DFT results

| formula | space group | system | functional | remark | atomic volume [A^3/atom] | expt. |
|---|---|---|---|---|---|---|
| BaInGaO4 | Imma | - | r²SCAN | - | 14.7 | - |
| Bi4 Sb3 Se1 | Pm, monoclinic | - | GGA-PBEsol | - | 30.5 | - |
| AlB2-type uranium disilicide | - | +3% (101̄0) biaxial strain | r²SCAN | - | 18.8 | unstrained USi2 (P6/mmm): volume = 20.08 Å³/atom (diffraction) |
| O5 Sc2 Zn2 | P3̄m1, trigonal | - | r2SCAN+rVV10 | - | 11.3 | - |
| Fe2 O12 Se3 | P2₁/c, monoclinic | - | HSE | not the ground state | 13.8 | - |
| Be1 Cd3 Se6 Sn2 | P3m1, trigonal | - | GGA-PBEsol | - | 28.5 | - |
| tetragonal SrCuO₂ | - | at 2 GPa | SevenNet-l3i5 (machine-learned potential) | - | 13.3 | - |
| Ge1 N1 Nb3 | Cmcm, orthorhombic | - | GGA-PBEsol | - | 14.2 | - |